{"formula": "orthorhombic zirconium iridium antimonide ZrIrSb", "sg": "#62", "xc": "r2SCAN+rVV10", "formation energy [eV per atom]": -0.74}
{"formula": "rhombohedral Na₃Y₃Te₂Se₄", "sg": "#160", "xc": "r2SCAN", "formation energy [eV per atom]": -1.84}
{"formula": "BiMnO3", "sg": "C2/c", "xc": "r2SCAN+U", "density [g/cm³]": 8.41, "energy above competing phases [meV/atom]": 21, "measured": "BiMnO3 (perovskite): density = 8.43 g/cm³ (from unit-cell volume)"}
{"formula": "tetragonal Co₂(PO₄)F", "sg": "#141", "xc": "r2SCAN+U+rVV10", "formation energy [eV per atom]": -2.08}
{"formula": "cubic cesium lithium scandium bromide Cs₂LiScBr₆", "sg": "#225", "xc": "HSE06", "theoretical band gap [eV]": 4.39}
{"formula": "Re2NiP", "sg": "I-4", "xc": "r2SCAN", "formation energy [eV per atom]": -0.15}
{"formula": "MnRh", "sg": "Pm-3m", "xc": "r2SCAN+rVV10", "volume [Å³ per atom]": 13.7, "measured": "volume = 14.20 Å³/atom (diffraction)"}
{"formula": "MgNiH3", "sg": "Pm-3m", "xc": "r2SCAN", "magnetic moment [μB per atom]": 0.00}
{"formula": "tetragonal BaCd(N₃)₄", "sg": "#121", "xc": "r2SCAN", "formation energy [eV per atom]": 0.14}
{"formula": "rhombohedral barium tantalum oxide Ba₃Ta₂O₈", "sg": "#166", "xc": "r2SCAN", "magnetic moment [μB per atom]": 0.00}
{"formula": "orthorhombic Bi₂GeO₅", "sg": "#36", "xc": "r2SCAN+rVV10", "shear modulus [GPa]": 47, "Young's modulus [GPa]": 117}
{"formula": "trigonal intermetallic Li₂Mn₇Bi₈", "sg": "#164", "xc": "r2SCAN+rVV10", "theoretical band gap [eV]": 0.00}
{"formula": "cubic potassium bismuthide", "xc": "HSE06", "theoretical band gap [eV]": 0.68}
{"formula": "NaBa2Pt3", "sg": "R-3m", "xc": "rev-vdW-DF2", "density [g/cm³]": 10.86, "energy above competing phases [meV/atom]": 109, "states at Fermi level [per eV per atom]": 0.69}
{"formula": "rhombohedral lithium dysprosium sulfide LiDyS₂", "sg": "#166", "xc": "r2SCAN+rVV10", "volume [Å³ per atom]": 20.1}
{"formula": "cubic cesium thallium bismuth fluoride Cs₂TlBiF₆", "sg": "#225", "xc": "r2SCAN", "shear modulus [GPa]": 10, "Young's modulus [GPa]": 27}
{"formula": "Cs2AuICl6", "sg": "I4/mmm", "xc": "r2SCAN+rVV10", "volume [Å³ per atom]": 33.8}
{"formula": "monoclinic copper vanadium fluoride CuVF₈", "sg": "#4", "xc": "r2SCAN+U", "theoretical least direct gap [eV]": 1.92}
{"formula": "β-KSiH3", "sg": "Pnma", "xc": "HSE06", "theoretical band gap [eV]": 3.24}
{"formula": "orthorhombic Y₄BiO₄Br", "sg": "#74", "xc": "r2SCAN", "density [g/cm³]": 6.08, "energy above competing phases [meV/atom]": -10, "cohesive energy [eV/atom]": 6.29}
{"formula": "orthorhombic barium aluminum hydride BaAlH₅", "sg": "#33", "xc": "G0W0 with the Bethe-Salpeter equation (from r2SCAN)", "remark": "estimated for the indirect exciton, with the direct one at 4.51 eV", "theoretical optical gap by G0W0 and the Bethe-Salpeter equation [eV]": 4.35}
{"formula": "Cs2GeS4", "sg": "C2/m", "xc": "HSE06", "theoretical band gap [eV]": 3.42}
{"formula": "FeTa2O6", "sg": "Fddd", "xc": "PBE", "volume [Å³ per atom]": 13.0, "measured": "FeTa2O6 (P42/mnm): volume = 11.52 Å³/atom (diffraction)"}
{"formula": "NaRe2O7", "sg": "I4/mmm", "xc": "r2SCAN", "formation energy [eV per atom]": -1.74}